- IrO3 [Pnna]: r2SCAN atomic volume 12.9 Å³/atom
- Ba2WRe2O12 [P-1, No. 2]: r2SCAN atomic volume 18.1 Å³/atom
- Sb3O3(BO3) [P-1, No. 2]: r2SCAN atomic volume 16.5 Å³/atom
- La2Ni2Ga [Immm, No. 71]: r2SCAN atomic volume 20.5 Å³/atom
- bismuth sulfate [R-3, No. 148]: r2SCAN atomic volume 16.9 Å³/atom
- YGe15Si2 [P-3m1]: PBEsol atomic volume 22.3 Å³/atom
- Cu2BeSiTe3Se [P1, No. 1]: r2SCAN atomic volume 23.6 Å³/atom
- ditantalum nitride [P-3m1, No. 164]: r2SCAN atomic volume 13.3 Å³/atom
- V3GaSi5 [P3_121, No. 152]: r2SCAN atomic volume 12.8 Å³/atom
- cubic lithium zinc antimonide: r2SCAN atomic volume 20.4 Å³/atom
- Sr3BiVO8 [R3m, No. 160]: r2SCAN atomic volume 15.5 Å³/atom
- Ba4InC6H4 [P-3m1, No. 164]: r2SCAN+rVV10 atomic volume 19.3 Å³/atom
- Pt5SnSi [P4/mmm, No. 123]: r2SCAN atomic volume 15.9 Å³/atom
- GeAs [C2/m]: r2SCAN atomic volume 27.2 Å³/atom
- C51O [R3, No. 146]: HSEsol atomic volume 5.6 Å³/atom
- CsAuTeSe2 [C2/m]: r2SCAN+rVV10 atomic volume 33.3 Å³/atom
- AgCuZrTe3 [C2/m, No. 12]: r2SCAN+rVV10 atomic volume 26.6 Å³/atom
- NiSc2TiO6 [R3, No. 146]: r2SCAN+U atomic volume 10.9 Å³/atom
- scandium vanadate [Cmcm, No. 63]: HSE06 atomic volume 13.1 Å³/atom; vs measured: ScVO4 (I41/amd): volume 11.79 Å³/atom (296 K, diffraction)
- Heusler Co2MnSb [Fm-3m, No. 225]: r2SCAN atomic volume 13.3 Å³/atom
- Nb4Tl2C3 [P-3m1]: r2SCAN+rVV10 atomic volume 14.9 Å³/atom
- La3Cu3Sb4 [I-43d, No. 220]: r2SCAN atomic volume 24.2 Å³/atom
- Au2Al3Ge [Pn-3m, No. 224]: r2SCAN atomic volume 18.4 Å³/atom
- AlHf2TaN4 [P63mc]: r2SCAN atomic volume 11.2 Å³/atom